Simulation summary

* HgMg2S3(010) surface [Fdd2, No. 43], t_film = 18.2 Å: optB88-vdW ionization potential 6.49 eV
* AlCu3Ni(11-20) surface [R3m, No. 160], t_film = 9.1 Å: MS1 density of states within about 0.2 eV of the Fermi level 0.431 states/eV per atom, largest spin moment on one atom 1.008 μB
* V2CsS2O [P4/mmm, No. 123], Fe_V center, 1 out of 8: r2SCAN+rVV10 density of states within about 0.4 eV of the Fermi level 0.300 states/eV per atom, spin polarisation near the Fermi level -28.42 %, net spin moment of the cell 1.007 μB, largest spin moment on one atom 3.293 μB
* Zn2CaSr3(110) surface [P4/mmm, No. 123], t_film = 10.9 Å: vdW-DF3-opt1 work function 2.89 eV
* ZnNiCu2Te4 [I-42m, No. 121], Bi_Te center, 1 out of 16: r2SCAN meta-GGA lattice constant a 5.896 Å, lattice constant c 11.69 Å, mean distance from the doped site to its 4 nearest neighbours 2.682 Å, change in volume per atom 0.480 %
* AgBaSi(11-20) surface [P63/mmc, No. 194], t_film = 4.4 Å: DFT-LDA work function 2.68 eV
* HfSe3 [P21/m], In substituting for Se (site 2 of 3), 1 in 24: rVV10 density of states within about 0.4 eV of the Fermi level 0.163 states/eV per atom
* chalcopyrite zinc tin arsenide, W_Zn center, 1 out of 8: r2SCAN meta-GGA substitution energy 3.20 eV
* α-gallium(III) oxide [R-3c, No. 167], Ta_Ga center, 1 out of 16: r2SCAN+D3(BJ)-ATM (remark: doubtful: the moment doesn't fit the electron count, so bands are partly filled on this k-mesh) net spin moment of the cell 1.485 μB, largest spin moment on one atom 0.733 μB
* CuRh4 [R-3m, No. 166]: DFT (PBEsol) bulk modulus 265 GPa
* RhMoTaTi [F-43m, No. 216], Fe_Mo center, 1 out of 8: TASK (remark: doubtful) net spin moment of the cell 1.939 μB, largest spin moment on one atom 2.477 μB
* PtNb2Si2 [C2/m, No. 12], V_Si^{×} center (next to 7 Nb, 1 Pt and 1 Si), 30-atom cell, chemical potentials of the pure elements: r2SCAN+rVV10 formation energy 2.14 eV
* Zn6Au6Ca [C2/m, No. 12], Ag_Zn center (site 2 of 2), 1 out of 12: r2SCAN meta-GGA substitution energy 0.46 eV
* zircon (ZrSiO4), Li_Zr center, 1 out of 6: MS2 calculated widest gap near the Fermi level 4.425 eV, calculated gap between filled and empty levels 0.000 eV [expt.: undoped ZrSiO4 (I41/amd): band gap = 7.1 eV (estimate from synchrotron-excited luminescence spectra)]
* Cu2BaO2 [I41/amd, No. 141], Pb_Cu center, 1 out of 12: DFT (PBEsol) calculated gap between filled and empty levels 0.000 eV
* Cu3YSe3 [R-3, No. 148], Mg_Cu center, 1 out of 12: DFT (PBEsol) (remark: doubtful) net spin moment of the cell 0.117 μB, largest spin moment on one atom 0.014 μB
* GaTi2 [Cmcm, No. 63]: HSE06 hybrid DFT density of states within about 0.4 eV of the Fermi level 0.569 states/eV per atom
* RuMnCaSi2 [I-4m2, No. 119]: DFT (PBEsol) elastic constant C13 83.56 GPa, elastic constant C33 189.3 GPa, elastic constant C44 74.01 GPa, largest spin moment on one atom 2.386 μB, Poisson's ratio (Hill average) 0.272, longitudinal speed of sound in a polycrystal 6.309 km/s
* AlGa2In3N6 [P2, No. 3], P_N center (next to 2 Ga and 2 In), 1 out of 12: SevenNet-l3i5 (machine-learned potential) substitution energy 1.41 eV
* AuNi5 [Cmmm, No. 65]: HSE06 hybrid DFT (remark: doubtful: the cell isn't fully relaxed) density of states within about 0.4 eV of the Fermi level 0.277 states/eV per atom, spin polarisation near the Fermi level -23.89 %, largest spin moment on one atom 1.032 μB
* SnAlS2(100) surface [I4/mcm, No. 140], t_film = 15.6 Å: r2SCAN meta-GGA calculated band gap 0.00 eV
* Bi2SSe2 [Pnma], (001) surface, 11.2 Å film: DFT (PBEsol) electron affinity 4.19 eV
* Ga4In2SeS5 [Cm, No. 8]: rev-vdW-DF2 formation energy -0.64 eV/atom
* Pt2TaMg(110) surface [P4/mmm, No. 123], t_film = 6.1 Å: MACE-MPA-0 (machine-learned potential) surface energy 1.72 J/m2
* Sn4Pt2Mn [R-3m, No. 166]: PET-OMat-S (machine-learned potential) lowest optical phonon at the zone centre (negative if imaginary) 47.00 cm⁻¹
* Al12Ti [Im-3, No. 204]: MS1 calculated band gap 0.00 eV
* Ba6Mg2In [Fmmm]: DFT (PBEsol) lowest optical phonon at the zone centre (negative if imaginary) 34.80 cm⁻¹
* Y2STeSe [Cm, No. 8]: rev-vdW-DF2 hole mass (harmonic mean over directions) 0.735 m_e, energy of mixing from Y2SSe2 and Y2STe2 in the R3m structure 13.97 meV/atom
* Zn2Sr [P63/mmc, No. 194], Cd_Zn center (6-fold site), 1 out of 24: BEEF-vdW density of states within about 0.4 eV of the Fermi level 0.544 states/eV per atom
* AlGa2BAs4 [R3m, No. 160]: SevenNet-0 (machine-learned potential) bulk modulus 66 GPa
* Zr6SiGe5 [C2]: PET-OMAD-S (machine-learned potential) volume 18.1 Å³/atom
* CaSr6Ba2(100) surface [C2/m, No. 12], t_film = 12.5 Å: r2SCAN+SOC (remark: doubtful: it includes the strain energy of another functional's geometry) surface energy 0.42 J/m2